Calculated properties

[r2SCAN] Ga3AlAsSb3 in Pmm2, -1.2% biaxial strain in the (100) plane: lowest zone-centre optic mode frequency (negative when imaginary) = 56.15 cm⁻¹
[r2SCAN] Hf3ZrCN3 in P4/mmm: mean atomic volume = 12.0 Å³/atom
[HSE06] tetragonal lithium aluminum selenide in I-42d, with the lattice vectors of LiAlS2: computed direct band gap = 3.467 eV [measured: unstrained LiAlSe2 (Pna21): band gap = 3.6 eV (powder, optical band gap)]
[HSE06] tetragonal BaMn2Bi2 in I4/mmm, external pressure of 1.5 GPa: computed E_g = 0.59 eV
[LDA] Mg2V2O7 in C2/m, -1.5% biaxial strain in the (100) plane, other dimensions held: elastic strain energy = 4.514 meV atom⁻¹, mean in-plane normal stress in the tension-positive convention = -4.264 GPa
[r2SCAN+D4] trigonal GaSiO3 in P-31m, +2.25% shear, axes [0001] and [11-20]: elastic strain energy = 0.769 meV atom⁻¹, stress in shear = 0.965 GPa
[OFR2] cubic ScAgSn in F-43m: electronic density of states near the Fermi level (within about 0.2 eV) = 0.126 states/eV per atom
[HSE06] tetragonal SrPdZn3 in I4mm: mean atomic volume = 20.8 Å³/atom
[HSEsol] trigonal Ni2AgCuIn2 in P3m1, -3% (11-20) biaxial strain, out-of-plane dimension fixed: electronic density of states near the Fermi level (within about 0.2 eV) = 0.310 states/eV per atom, elastic strain energy = 27.27 meV atom⁻¹, mean in-plane normal stress in the tension-positive convention = -10.84 GPa
[PBEsol] tetragonal SrPt3Ga4 in P4/mmm: elastic modulus C33 = 149.2 GPa, elastic modulus C44 = 31.16 GPa, Poisson's ratio ν_H in the Hill approximation = 0.401, longitudinal sound speed in the polycrystalline material = 3.698 km/s, aggregate shear-wave velocity V_S = 1.502 km/s, elastic Debye temperature θ_D = 190.5 K
[MS-PBEl] trigonal CsNaAg2Te2 in P-3m1: mean atomic volume = 32.6 Å³/atom
[HSE12s] tetragonal LaMo2Ga2C in P4/mmm: B_0 = 159 GPa
[HSE06] tetragonal IrPt2Zn in P4/mmm: electronic density of states near the Fermi level (within about 0.2 eV) = 0.500 states/eV per atom, average Fermi velocity = 6.362 10⁵ m/s, Hill-averaged shear modulus G_H = 103.2 GPa, E_Hill = 273.1 GPa, elastic modulus C11 = 335.5 GPa, elastic modulus C12 = 234.7 GPa
[PBEsol] monoclinic La6SbAs3Se2 in C2, with the lattice vectors of Y6SbAs3Se2: lowest zone-centre optic mode frequency (negative when imaginary) = 72.21 cm⁻¹
[LDA] rhombohedral CoPdGe4 in R-3m, -1% (0001) biaxial strain: electronic density of states near the Fermi level (within about 0.2 eV) = 0.381 states/eV per atom
[PBEsol] Pb2HgS2Se in P-3m1: E_f = -0.37 eV per atom